DFT results

[r²SCAN] tetragonal CsCrAs (space group P4/nmm): enthalpy of formation = -0.41 eV atom⁻¹
[r²SCAN] Tl2W2O7 (space group P-1): enthalpy of formation = -1.94 eV atom⁻¹
[r2SCAN+rVV10] tetragonal AgAu6Zn2Al (space group P4/mmm): enthalpy of formation = -0.20 eV atom⁻¹
[r²SCAN] Heusler Co2MnSn: enthalpy of formation = -0.13 eV atom⁻¹ [lab value: formation enthalpy -62.5 kJ/mol, or -0.162 eV per atom (give or take 0.029, at 298 K, by direct synthesis calorimetry)]
[r²SCAN] ScNb2Pd (space group F-43m): enthalpy of formation = -0.10 eV atom⁻¹
[r²SCAN] orthorhombic PbTiO3 (space group Pcca): enthalpy of formation = -2.48 eV atom⁻¹ [lab value: PbTiO3 (P4mm): formation enthalpy -1194 kJ/mol (298 K, Kubaschewski's thermochemical tables)]
[r2SCAN+U+rVV10] Fe12Si2O21(OH)2 (space group C2): enthalpy of formation = -1.85 eV atom⁻¹
[r²SCAN] monoclinic Zn3PtO5 (space group C2/m): enthalpy of formation = -1.23 eV atom⁻¹
[r2SCAN+U+rVV10] rhombohedral NiCo2SnO6 (space group R3): enthalpy of formation = -1.38 eV atom⁻¹
[r²SCAN] tetragonal NbFeC (space group P4/nmm): enthalpy of formation = -0.40 eV atom⁻¹
[r²SCAN] monoclinic Dy2PdGeO6 (space group P21/c): enthalpy of formation = -2.64 eV atom⁻¹
[r²SCAN] ZnTiN2 (space group Pmc21): enthalpy of formation = -1.05 eV atom⁻¹